Calculated properties

| Compound | Space group | System | Functional | Remark | Result | observed |
|---|---|---|---|---|---|---|
| WMoS4 (tungsten molybdenum sulfide) | P-3m1 | (0001) face | r2SCAN+rVV10 | - | specific surface energy 0.20 J/m² | - |
| wurtzite GaP | P63mc | - | r²SCAN | - | K0 87 GPa | GaP (F-43m): bulk modulus 88.7 GPa |
| Cs3AsTe3 | P21/m | - | r2SCAN+rVV10 | - | average volume per atom 43.4 A^3/atom | - |
| Y5Si3N9 | Cmce | - | r²SCAN | - | formation enthalpy -1.63 eV per atom | - |
| AgGaGeSe4 | I-4 | bands: hse06, direction: fastest, kelvin: 300, field: 100, length: 50 | ensemble Monte Carlo (on r2SCAN's valleys corrected by HSE06) | still rising where the simulation ends | peak electron drift velocity 1.14 10⁷ cm/s | - |
| Cd2FeNbO6 (cadmium iron niobium oxide) | R3 | - | r2SCAN+U | - | magnetic moment 0.00 μ_B/atom | - |
| Ba3CdTi4O12 (barium cadmium titanium oxide) | Im-3m | (411) face | r²SCAN | - | specific surface energy 0.90 J/m² | - |
| CrH2 (chromium dihydride) | R-3m | - | HSE06+D3 | the magnetic order is undecided | magnetic moment 1.24 μ_B/atom | - |
| MgCu2 | Fd-3m | wavelength: 800, thickness: 10 | PBEsol, from the optical spectrum | - | Drude plasma frequency 7.44 eV | - |
| Cs2LiTaO4 (cesium lithium tantalum oxide) | Cmc21 | - | HSE | - | average volume per atom 20.9 A^3/atom | - |
| CdGa2SnP4 (cadmium gallium tin phosphide) | P-42m | - | r²SCAN | - | magnetic moment 0.00 μ_B/atom | - |
| Cs3Ag intermetallic | P63/mcm | - | a search for other structures (r2SCAN, from learned potentials' guesses) | - | energy difference E(lowest other structure found) − E(crystal) -42 meV per atom | - |
| GaSbO4 (gallium antimonate) | P-421m | (101) face | r2SCAN+rVV10 | - | specific surface energy 1.60 J/m² | - |
| orthorhombic CaTiO3 | Pnma | - | r2SCANh | - | average volume per atom 11.1 A^3/atom | volume 11.17 Å³/atom (diffraction) |
| TlTiS2 (thallium titanium sulfide) | P63/mmc | start: r²SCAN | G0W0 from r2SCAN | - | hot-electron lifetime at 2 eV (G0W0) 1.9 fs; G₀W₀ IMFP for 2 eV electrons 0.8 nm; G0W0 hole lifetime at 2 eV 9.9 fs; hole IMFP at 2 eV (G0W0) 4.4 nm; G₀W₀ IMFP for 5 eV electrons 0.7 nm | - |
| LiMgMn2GeAs | P4/nmm | - | r2SCAN+DMFT at 600 K with no U on the anions and a fixed double counting, paramagnetic, from the conductivity under 0.5 eV | - | DMFT plasma energy from the partial conductivity sum rule with a cutoff of 0.5 eV 2.26 eV | - |
| Ac3Co2NbO9 (actinium cobalt niobium oxide) | P21/c | - | r2SCAN+U | - | average volume per atom 13.4 A^3/atom | - |
| LiInGaAsTe2 | Imm2 | - | r²SCAN | - | high-frequency dielectric constant ε∞ (r2SCAN) 8.12 | - |
| HfSn2Se4 | Pbam | (110) surface | r2SCAN+rVV10 | - | ionization energy 4.76 eV | - |
| Sb2Te | P-3m1 | - | r2SCAN+D4 | - | spin polarization P of the electric current (P < 0 for minority spin) 0.00 %; rms group velocity of electrons at the Fermi energy 13.70 10⁵ m/s; ωp,a 8.76 eV; Drude plasma frequency for E ∥ b 8.76 eV; plasma frequency ωp along c 9.36 eV; lowest intraband plasma frequency over all polarization directions 8.76 eV | - |
| β-K2SO4-type barium orthosilicate | - | - | r2SCAN0 | - | calculated smallest direct band-gap energy Eg,dir 7.55 eV; bandgap calculated with spin–orbit coupling (SOC) 7.55 eV; ρ 5.51 g/cm³; E_compound − E_competing phases -78 meV per atom | density 5.48 g/cm³ (Eu2+-activated phosphor) |
| Sr4Re6O19 (strontium rhenium oxide) | P-3m1 | (0001) face | r²SCAN | - | WF 5.07 eV | - |
| LaS | P63/mmc | (11-20) surface | r²SCAN | - | specific surface energy 0.96 J/m² | - |
| SrCu10O6 (strontium copper oxide) | Aea2 | - | r2SCAN+U | - | shear modulus G 10 GPa; Young modulus 29 GPa | - |